According to GGA-PBEsol, KNaFeF$_{4}$ (Fmm2, no. 42) has a volume of 14.8 A^3/atom.
According to SevenNet-l3i5 (machine-learned potential), Cs$_{2}$HgGeBr$_{6}$ (P4/mmm, no. 123) (-2% (001) biaxial strain) has a volume of 35.5 A^3/atom.
At the EAM (force field) level, CoPt$_{2}$Cu (Pmmm, no. 47) shows a volume of 12.8 A^3/atom.
According to GGA-PBEsol, titanium(IV) oxide (P6$_{4}$22, no. 181) (-3% (0001) biaxial strain) has a volume of 19.2 A^3/atom. Experimentally, unstrained TiO2 (P42/mnm) has a volume of 10.38 Å³/atom (diffraction).
According to PBE+D3(BJ), K2CuF4 (P21/c) has a volume of 16.3 A^3/atom. Experiment gives K2CuF4 (I4/mmm) a volume of 15.64 Å³/atom (diffraction).
According to GGA-PBEsol, PbSiGe$_{2}$ (R3m, no. 160) (-1% uniaxial strain parallel to [1-100]) has a volume of 25.9 A^3/atom.
According to GGA-PBE, h-scandium(III) nitride (P6$_{3}$/mmc, no. 194) has a volume of 13.5 A^3/atom. In the lab, ScN (Fm-3m) shows a volume of 10.94 Å³/atom (diffraction).
At the GGA-PBE level, ScNi2Al10 (Cmcm) shows a volume of 15.5 A^3/atom.
According to LDA, InAlPSb (R3m, no. 160) (+2% (0001) biaxial strain) has a volume of 27.2 A^3/atom.
At the GGA-PBE level, Co$_{3}$CAs (Cmcm, no. 63) shows a volume of 10.5 A^3/atom.
At the GGA-PBEsol level, WZ indium monophosphide shows a volume of 25.4 A^3/atom. Experiment gives InP (F-43m) a volume of 25.41 Å³/atom (diffraction).
At the r²SCAN level, NiInSn$_{2}$ (P-6m2, no. 187) shows a volume of 22.4 A^3/atom.
According to MACE-MPA-0+D3(BJ) (machine-learned potential), SnTeO$_{4}$ (Cmmm, no. 65) has a volume of 13.6 A^3/atom.
According to SevenNet-0 (machine-learned potential), Y$_{2}$S$_{2}$Te (I4/mmm, no. 139) (pressure: 2 GPa) has a volume of 26.7 A^3/atom.
According to MACE-MPA-0 (machine-learned potential), NiHgAl$_{4}$ (R-3m, no. 166) (-3% (0001) biaxial strain) has a volume of 17.2 A^3/atom.
At the GGA-PBE level, Na3As-type trilithium phosphide shows a volume of 15.1 A^3/atom. As measured, it has a volume of 14.63 Å³/atom (167 K, diffraction).
At the PBE+D3(BJ) level, In$_{4}$SbBi$_{3}$ (Pmma, no. 51) (Pmma configuration, 50% heteroatomic pairs) shows a volume of 29.4 A^3/atom.
At the MACE-MPA-0 (machine-learned potential) level, Cd4SSeTe2 (Pm) (at 1 gigapascals) shows a volume of 31.3 A^3/atom.
According to PET-OMat-S (machine-learned potential), CaZrPd$_{4}$Bi$_{2}$ (R-3m, no. 166) (pressure: 8 GPa) has a volume of 19.1 A^3/atom.
According to GGA-PBEsol, NbMn (Cmmm, no. 65) has a volume of 14.0 A^3/atom.
At the GGA-PBE level, NiWMo$_{2}$ (Cmm2, no. 35) (+0.8% uniaxial strain parallel to [100]) shows a volume of 14.7 A^3/atom.
According to LDA, GaSc3O6 (R3) has a volume of 10.8 A^3/atom.
At the GGA-PBE level, NaCl-type lanthanum monotelluride shows a volume of 34.0 A^3/atom. Measurements on it find a volume of 32.91 Å³/atom (diffraction).
According to GGA-PBEsol, Ru2FeSn (Fm-3m) (+1.2% biaxial strain in the (001) plane) has a volume of 14.7 A^3/atom. As measured, unstrained Ru2FeSn (Fm-3m) has a volume of 14.91 Å³/atom (diffraction).
At the PET-OMat-S (machine-learned potential) level, rutile hafnium(IV) oxide (P4$_{2}$/mnm, no. 136) shows a volume of 12.7 A^3/atom. In experiments on HfO2 (P21/c), the volume is 11.53 Å³/atom (diffraction).
At the PET-OMat-S (machine-learned potential) level, NiCu$_{3}$ (Cmmm, no. 65) shows a volume of 11.5 A^3/atom.
According to PBE+SOC, Al$_{3}$Fe (Pm-3m, no. 221) (remark: doubtful) has a volume of 13.7 A^3/atom.
At the CHGNet 0.3.0 (machine-learned potential) level, cubic caesium lead chloride (Pm-3m, no. 221) shows a volume of 37.9 A^3/atom. In the lab, it shows a volume of 35.22 Å³/atom (diffraction).
At the MACE-MPA-0 (machine-learned potential) level, hcp Y (P63/mmc) shows a volume of 32.4 A^3/atom. In the lab, it shows a volume of 33.01 Å³/atom (diffraction).
At the GGA-PBEsol level, CdSnSb$_{2}$ (R3m, no. 160) (+0.75% uniaxial strain parallel to [1-100]) shows a volume of 34.4 A^3/atom.
According to GGA-PBE, cotunnite-type CaH2 (Pnma) (-1.6% biaxial strain in the (010) plane) has a volume of 11.6 A^3/atom. When unstrained CaH2 (Pnma) is measured, the volume is 11.98 Å³/atom (diffraction).
At the revPBE level, SrHfP$_{2}$ (R-3m, no. 166) shows a volume of 23.2 A^3/atom.